Simulation summary

compound; space group; functional; volume [Å³/atom]; experimental value
SrFePdP; P4/nmm, #129; r²SCAN; 20; -
double perovskite Ba2HoRuO6; -; r²SCAN; 14; volume = 14.51 Å³/atom (diffraction)